{"compound": "BiFe3O6 (bismuth iron oxide)", "space_group": "R3", "method": "r²SCAN+U", "magnetic moment [μB per atom]": 0.50}
{"compound": "CsBiTeO6", "space_group": "P312", "method": "r2SCAN", "volume [Å³ per atom]": 19.3}
{"compound": "ZnBe2Pt2S5", "space_group": "I-4m2", "method": "HSEsol", "magnetic moment [μB per atom]": 0.00}
{"compound": "NiAs-type PtBi", "method": "r2SCAN", "formation energy [eV per atom]": -0.28}
{"compound": "Eu2BiO2 (europium bismuth oxide)", "space_group": "I4/mmm", "method": "r2SCAN", "volume [Å³ per atom]": 22.7}
{"compound": "RbLiMoO4", "space_group": "Cc", "method": "HSE06", "calculated band gap [eV]": 6.14}
{"compound": "cubic double perovskite Sr2CrOsO6", "method": "r2SCAN", "magnetic moment [μB per atom]": 0.00, "experiment": "Sr2CrOsO6 (R-3): saturation moment per atom = 0.022 μB (polycrystal, 4.5 K, vibrating-sample magnetometry up to 35 T)"}
{"compound": "Cs2MnFeCl6", "space_group": "C2/m", "method": "r²SCAN+rVV10", "volume [Å³ per atom]": 26.1}